Computed values

AgCu$_2$AuSn$_2$ in I4mm was studied in PBE, where its lattice constant a equals 4.205 Å, its length of lattice vector c equals 12.82 Å, its crystal density equals 9.805 g/cm³, its mean nearest-neighbor separation equals 2.726 Å, its shortest center-to-vertex distance in the Cu coordination polyhedron equals 2.685 Å and its maximum first-shell Cu–neighbour separation r$_{max}$ equals 2.973 Å.

Within PBE+D3(BJ), Janus SnSSe in P3m1 (+3.6% uniaxial strain along [11-20]) (remark: doubtful) is found to have an average high-frequency dielectric constant of 10.81 and a zero-frequency electronic refractive index (directional average) of 3.288.

ordered In$_{0.5}$Ga$_{0.5}$N in P-4m2 was studied in LDA, where its C$_{33}$ equals 218.0 GPa, its C$_{44}$ equals 101.8 GPa, its VRH Poisson's ratio equals 0.308, its Vickers hardness H$_V$ from an empirical formula equals 10.72 GPa, its longitudinal wave velocity of the polycrystalline aggregate equals 6.160 km/s and its v$_t$ (polycrystal) equals 3.246 km/s.

Within LAK, WReS$_4$ in P2$_1$/m (at p = 3 GPa) is found to have a DOS near E$_F$ (about ±0.4 eV) of 0.291 states/eV per atom.

ordered Sn$_{0.125}$Si$_{0.875}$C in P3m1 was studied in PBE, where its m$_e$* equals 0.38 mₑ.

Within PBEsol, Nb$_2$CN in P3m1 (ε_[1-100] = +3.6%, uniaxial) is found to have a DOS near E$_F$ (about ±0.2 eV) of 0.636 states/eV per atom, a mean carrier speed at the Fermi energy of 3.922 10⁵ m/s, an elastic strain energy of 2.917 meV/atom and a uniaxial stress (tension positive) of 2.221 GPa.

MgNiFe4O8 in R3m (-2.4% biaxial strain in the (0001) plane) was studied in PBEsol (remark: not the ground state), where its calculated band gap E$_g$ equals 0.00 eV. Experimentally, MgNiFe4O8 (alloy, Fd-3m) has a band gap of 1.85 eV (nanostructure, diffuse reflectance).

ordered AgIn$_{0.5}$Al$_{0.5}$Se$_2$ in C2 was studied in PBE, where its calculated band gap E$_g$ equals 0.54 eV.

ordered Hf$_{0.5}$Zr$_{0.5}$SiO$_4$ in I-4m2 ((001)-plane biaxial strain: -1.5%) was studied in MACE-MPA-0 (machine-learned potential) (remark: without LO-TO splitting), where its ω$_{max}$(Γ) equals 981 cm⁻¹. Experimentally, unstrained Hf0.5Zr0.5SiO4 (alloy, I41/amd) has a highest zone-centre phonon of 1014 cm⁻¹ (Raman spectroscopy).

AuCuSn$_2$ in P-3m1 (ε_[0001] = +1.5%, uniaxial) was studied in LDA, where its mean atomic volume equals 19.9 A^3/atom.

Within PBEsol, AgAsO$_3$ in R3m (remark: without LO-TO splitting) is found to have an ω$_{max}$(Γ) of 872 cm⁻¹.

Within LDA, As in Pm-3m is found to have a DOS near E$_F$ (about ±0.2 eV) of 0.423 states/eV per atom, a mean carrier speed at the Fermi energy of 16.00 10⁵ m/s, a Hill shear modulus of 40.91 GPa, an isotropic Young's modulus in the Voigt–Reuss–Hill (VRH) scheme of 106.3 GPa, a VRH Poisson's ratio of 0.299 and a longitudinal wave velocity of the polycrystalline aggregate of 4.763 km/s. Experiment gives As (R-3m) a Young's modulus of 39 GPa.

Within PBE+D3(BJ), titanic chloride (TiCl$_4$) in P2/c (under biaxial strain of -2.4% in the (001) plane, other dimensions fixed) is found to have a calculated E$_g$ (direct) of 2.393 eV.

Within PBE, LaCeBr6 in P-6 (+2% uniaxial strain along [11-20]) is found to have a maximum local spin moment of 0.957 μB, an elastic strain energy of 0.588 meV/atom and a uniaxial stress (tension positive) of 0.341 GPa.

Within PBE+D3(BJ), NbMoS$_4$ in P-6m2 ((0001)-plane biaxial strain: +1.5%) is found to have a lattice constant a of 3.274 Å, a length of lattice vector c of 11.94 Å, a crystal density of 4.752 g/cm³, a mean nearest-neighbor separation of 2.445 Å, a shortest center-to-vertex distance in the S coordination polyhedron of 2.428 Å and a maximum first-shell S–neighbour separation r$_{max}$ of 2.462 Å.

Within PBEsol, TaVSe5 in I4mm is found to have a DOS near E$_F$ (about ±0.2 eV) of 0.665 states/eV per atom.

Within rVV10, Pb$_2$LaTaO$_6$ in Pmm2 is found to have a crystal density of 7.784 g/cm³, a mean nearest-neighbor separation of 2.112 Å, a lattice constant a of 4.025 Å, a cell length b of 8.056 Å, a length of lattice vector c of 5.462 Å and a mean bond length between the La site and its 5 nearest neighbours of 2.341 Å.

ordered In$_{0.75}$Al$_{0.25}$As in Cm was studied in PBE, where its mean atomic volume equals 28.2 A^3/atom.

B$_6$N$_5$As in R32 (at p = 4.5 GPa) was studied in rev-vdW-DF2, where its calculated E$_g$ (direct) equals 1.721 eV.

D022 titanium trialuminide was studied in PBEsol, where its C$_{33}$ equals 227.5 GPa, its C$_{44}$ equals 98.05 GPa, its VRH Poisson's ratio equals 0.176, its longitudinal wave velocity of the polycrystalline aggregate equals 8.260 km/s, its v$_t$ (polycrystal) equals 5.178 km/s and its Θ$_D$ (elastic) equals 679.9 K. In experiments on it, the C33 is 217.5 GPa (tetragonal, single crystal), the C44 is 92 GPa (tetragonal, single crystal), the Poisson's ratio is 0.18 and the Debye temperature is 681 K (single crystal, 295 K, from elastic constants, ultrasonic velocities).

Sr$_2$RuO$_2$S$_2$ in Imm2 ((001)-plane biaxial strain: +2%) was studied in r2SCAN, where its lattice constant a equals 3.926 Å, its cell length b equals 4.682 Å, its length of lattice vector c equals 14.32 Å, its crystal density equals 4.700 g/cm³, its mean nearest-neighbor separation equals 2.317 Å and its shortest center-to-vertex distance in the S coordination polyhedron equals 2.403 Å.

HfSi$_3$O$_8$ in P3m1 was studied in PBEsol, where its crystal density equals 2.731 g/cm³, its mean nearest-neighbor separation equals 1.639 Å, its lattice constant a equals 5.441 Å, its length of lattice vector c equals 9.265 Å and its mean bond length between the Hf site and its 4 nearest neighbours equals 1.900 Å.

Within LDA, MnGa2Se4 in I-42m (-1.6% biaxial strain in the (001) plane) is found to have a maximum local spin moment of 4.575 μB. As measured, unstrained MnGa2Se4 (I-4) has an ordered moment of 4.8 μB (for Mn, neutron powder diffraction at 4.2 and 3 K).

ordered PbS$_{0.5}$Se$_{0.5}$Te in C2/m was studied in PBE, where its E$_f$ equals -0.03 eV atom⁻¹.

Within LDA, ordered ScGa$_{0.5}$Al$_{0.5}$O$_3$ in P-6m2 ((0001)-plane biaxial strain: -2%) is found to have an out-of-plane strain ε$_⊥$ for the (0001) orientation of 1.940 %.

Within PBE, mercuric phosphide (Hg$_3$P$_2$) in Pn-3m (keeping the Hg$_3$As$_2$ lattice) is found to have a DOS near E$_F$ (about ±0.2 eV) of 0.538 states/eV per atom.

Within MACE-MPA-0+D3(BJ) (machine-learned potential), ordered In$_{0.5}$Al$_{0.5}$Sb in P-4m2 is found to have an E$_f$ of -0.06 eV atom⁻¹.

Within PBE, HfPtGe2 in Pmn21 (+1% biaxial strain in the (001) plane) is found to have a calculated band gap E$_g$ of 0.00 eV.

CsAgF2 in R-3m was studied in PBE, where its E$_f$ equals -1.72 eV atom⁻¹.

Within PBEsol, BaPbZr2O6 in P4/mmm is found to have an E$_f$ of -2.96 eV atom⁻¹.

rock-salt niobium(IV) carbide was studied in r2SCAN, where its mean atomic volume equals 11.2 A^3/atom. Experiment gives it a volume of 11.16 Å³/atom (diffraction).

Within PBE, ordered W$_{0.5}$Mo$_{0.5}$N in P3m1 ((0001)-plane biaxial strain: -1.5%) is found to have a DOS near E$_F$ (about ±0.2 eV) of 0.352 states/eV per atom, an elastic strain energy of 11.07 meV/atom and a direction-averaged in-plane stress σ$_{ip}$ (positive for tension) of -11.68 GPa.